First-principles data

crystal  symmetry  method  remark  B0 [GPa]  experiment
TaWS4 (tantalum tungsten sulfide)  No. 51  PBE+D3(BJ)  -  61  -
Ga6N5As  No. 156  PET-MAD-S 1.6 (machine-learned potential)  -  154  -
Th-Sc compound Th3Sc  No. 221  PBEsol  -  58  -
ZnGeN2  R3m  PET-OMat-S+D3(BJ) (machine-learned potential)  -  149  -
La3LuN4 (lanthanum lutetium nitride)  No. 221  PET-OMat-S+D3(BJ) (machine-learned potential)  -  135  -
Cs5Ca2As3 (cesium calcium arsenide)  No. 139  PET-MAD-S 1.6+D3(BJ) (machine-learned potential)  -  22  -
Cd3F2Br4  No. 139  PBE  -  26  -
RbKZn2F6  Fm-3m  PBE  -  70  -
Tl3AlGa2Se5Te  No. 8  SevenNet-0+D3(BJ) (machine-learned potential)  -  30  -
β-YPS  No. 12  PBEsol  -  145  Y2Si2O7 (γ, P21/c): bulk modulus 112 GPa (ceramic)
BiSbSeSTe  No. 10  PET-MAD-S 1.6+D3(BJ) (machine-learned potential)  -  34  -
Ga2Al2Sb3As  No. 42  PET-MAD-S 1.6 (machine-learned potential)  -  54  -
ZrScBC2  No. 63  PET-OMAD-S (machine-learned potential)  -  165  -
Cd8Se3STe4  No. 156  PBEsol  -  50  -
Na-Li-Zn-Ga compound NaLi5ZnGa2  No. 8  PET-OMat-S (machine-learned potential)  doubtful  23  -
yttrium orthoniobate  No. 4  SevenNet-l3i5 (machine-learned potential)  -  139  -
Fe-Co-Ni compound FeCoNi  No. 156  PET-OMat-S (machine-learned potential)  -  168  FeCoNi (alloy, Fm-3m): bulk modulus 177 GPa (from single-crystal sound velocities)
Co-Cu compound CoCu3  No. 221  MACE-MPA-0 (machine-learned potential)  -  141  -
SnPb3Si4C5Ge3  No. 6  MACE-MPA-0 (machine-learned potential)  -  73  -
GaAlNP  No. 17  PBE  -  112  -
NaLiNb2O6 (sodium lithium niobium oxide)  No. 146  r²SCAN  -  87  -
Cs2Pb2I5Br  No. 139  PBE  -  15  -
HfZrTiN3 (hafnium zirconium titanium nitride)  No. 44  PET-OMat-S (machine-learned potential)  -  248  -
YSc2N3 (yttrium scandium nitride)  No. 71  r²SCAN  -  194  -
Pt6GeGa2  No. 174  PET-MAD-S 1.6 (machine-learned potential)  -  179  -
CsLaS2 (cesium lanthanum sulfide)  No. 166  PBEsol  -  40  -
alpha-caesium chloride  -  r²SCAN  -  18  bulk modulus 18.2 GPa (CsCl type, 300 K, adiabatic)
LuScGe2O7  C2  MACE-MPA-0 (machine-learned potential)  -  140  -
Ge3Sn3N8  No. 5  PBEsol  -  112  -
AlInGa2Cu2O8  No. 6  MACE-MPA-0 (machine-learned potential)  -  160  -
Ta2NbC3 (tantalum niobium carbide)  No. 164  LDA  -  352  -
CdMg3Zn2O6 (cadmium magnesium zinc oxide)  No. 1  MACE-MPA-0 (machine-learned potential)  -  108  -